Compound  Symmetry  Case  lab value  Method  Remark  Result
Mn4HgO5  I4/m, No. 87  -  -  PBEsol+DMFT  -  highest long-lived on-site d-electron moment in the paramagnetic (PM) phase 4.809 μB; maximum short-time (τ = 0) d-shell moment 4.829 μB
C2H6N4Se2  P21/c, No. 14  -  -  HSE06+D3  -  calculated band gap 2.19 eV
NaInS2  R-3m  -  -  DFT (PBEsol)  -  static dielectric constant ε0 14.6
C12H8O4S4  C2221, No. 20  biaxial ε∥ = +1.2%, (001) plane  unstrained C12H8O4S4 (C2221): volume 11.22 Å³/atom (293 K, diffraction)  r2SCAN+D3(BJ)-ATM  -  volume 11.1 Å3/atom
C2H12Ga2N2  P21/c, No. 14  shear strain of +0.75% between the [001] and [010] directions  -  r2SCAN+rVV10  doubtful  orientationally averaged effective hole mass (harmonic average) 3.929 m_e
Sr4Hf3O10  I4/mmm, No. 139  biaxial ε∥ = -1%, (110) plane  -  r2SCAN meta-GGA  -  me* 0.50 m_e
bcc Pt  -  -  -  DFT (PBEsol)  -  electronic density of states near the Fermi level (within about 0.2 eV) 0.970 states/eV per atom; average band velocity magnitude at EF 6.707 10⁵ m/s
MgGa2GeN4  Pmm2, No. 25  -  -  HSE12  -  calculated smallest direct gap 2.750 eV
HfFe6Ge6  P6/mmm  -2.4% biaxial strain in the (10-10) plane  unstrained HfFe6Ge6 (P6/mmm): a = 5.045, c = 8.032 Å (X-ray diffraction)  DFT (PBEsol)  -  unit cell dimension c 7.761 Å; density 9.529 g/cm^3; mean distance to the closest neighbouring atom 2.432 Å; minimum distance from Ge to its nearest neighbors 2.399 Å; maximum first-shell Ge–neighbour separation r_max 2.651 Å; strain along the (10-10) plane normal 2.302 %
W2Si  P-31m, No. 162  biaxial ε∥ = -2%, (0001) plane  -  DFT (PBEsol)  -  electronic density of states near the Fermi level (within about 0.2 eV) 0.454 states/eV per atom; strain energy per atom 4.139 meV per atom; mean in-plane normal stress in the tension-positive convention -1.549 GPa
InGa6P3As4  R3m, No. 160  biaxial ε∥ = +1%, (0001) plane  -  DFT (PBEsol)  -  me* 0.05 m_e
Ge2Sn3S2Se8  P3m1  -  -  r2SCAN+D3(BJ)  doubtful: the gap is so narrow that the bands may be inverted  orientationally averaged effective hole mass (harmonic average) 0.523 m_e
W2Fe6SiGe3  I4mm, No. 107  -  -  MVS  -  electronic density of states near the Fermi level (within about 0.4 eV) 0.642 states/eV per atom
MoP2  Cmc21  at 6 GPa  MoP2 (orthorhombic Cmc21) at ambient pressure: band gap 0 eV (metallic, no gap)  HSE06 hybrid DFT  -  calculated band gap 0.00 eV
Co5CuAg6  Cmmm  -  -  SevenNet-0 (machine-learned potential)  -  ΔHf 0.41 eV atom⁻¹
Fe2InGa3Se8  C2, No. 5  FM  -  HSE06 hybrid DFT  -  highest spin magnetic moment among all atomic sites 3.489 μB
rock-salt HfN  Fm-3m  -  formation enthalpy -368.84 kJ/mol (298 K)  HSE06 hybrid DFT  -  ΔHf -1.76 eV atom⁻¹
AgCN  R3m, No. 160  biaxial ε∥ = +0.5%, (11-20) plane  -  DFT-LDA  doubtful: it relaxed to a cell whose proportions differ from the given one's by over 8%  orientationally averaged effective hole mass (harmonic average) 1.175 m_e; strain energy per atom 0.630 meV per atom; mean in-plane normal stress in the tension-positive convention 1.359 GPa
Hf4Ru5Ga  P4/mmm, No. 123  -  -  r2SCAN+SOC  -  volume 16.2 Å3/atom
WAlO4  Pmmm, No. 47  -  -  vdW-DF2  -  electronic density of states near the Fermi level (within about 0.4 eV) 0.210 states/eV per atom
RhNi7  Fm-3m, No. 225  biaxial ε∥ = -1.6%, (001) plane  -  DFT (PBEsol)  -  strain energy per atom 5.577 meV per atom; mean in-plane normal stress in the tension-positive convention -5.045 GPa
Ti2Pt3  Cmcm, No. 63  +0.8% uniaxial deformation along [001]  -  TASK  -  electronic density of states near the Fermi level (within about 0.2 eV) 0.536 states/eV per atom
Y4CNS2  P2/m, No. 10  biaxial ε∥ = -0.8%, (001) plane  -  HSE06 hybrid DFT  -  calculated band gap 0.00 eV
Co4Sb4SeS3  R3, No. 146  with the lattice vectors of Ir4Sb4SeS3  -  HSE06 hybrid DFT  -  mean distance to the closest neighbouring atom 2.482 Å; mean bond length between the Co site and its 6 nearest neighbours 2.528 Å
Al4SnSiTe2  I-4, No. 82  -  -  SOGGA11-X  -  calculated band gap 3.13 eV
In2Ga3As2Sb3  R3m, No. 160  -  -  PET-OMAD-S+D3(BJ) (machine-learned potential)  -  ΔHf -0.07 eV atom⁻¹
Ga3AlN2Sb2  Pm  -  -  r2SCAN meta-GGA  -  mean bond length between the Sb site and its 4 nearest neighbours 2.847 Å
SrCa3Rh2Ag2N2  Fmmm, No. 69  -  -  r2SCAN meta-GGA  -  Debye characteristic temperature from elastic data 330.9 K
Pd3Co  P63/mmc, No. 194  -  Pd3Co (alloy, Fm-3m): saturation moment per atom 0.85 μB (magnetic induction)  WC  -  magnetization M 0.78 μB/atom
ZrPdPb  F-43m, No. 216  with the lattice vectors of TiPdPb  -  DFT-LDA  -  Hill-averaged shear modulus GH 67.00 GPa; E_VRH 179.8 GPa; C11 271.6 GPa; C12 148.2 GPa; C44 70.78 GPa; Poisson's ratio (Voigt–Reuss–Hill average) 0.342
Ti2ZnGa  P4/mmm  +3.6% biaxial strain in the (001) plane, other dimensions held  -  HSE06 hybrid DFT  -  calculated band gap 0.00 eV
PtZn7Cd  Fmm2, No. 42  -  -  HSE06 hybrid DFT  -  calculated band gap 0.00 eV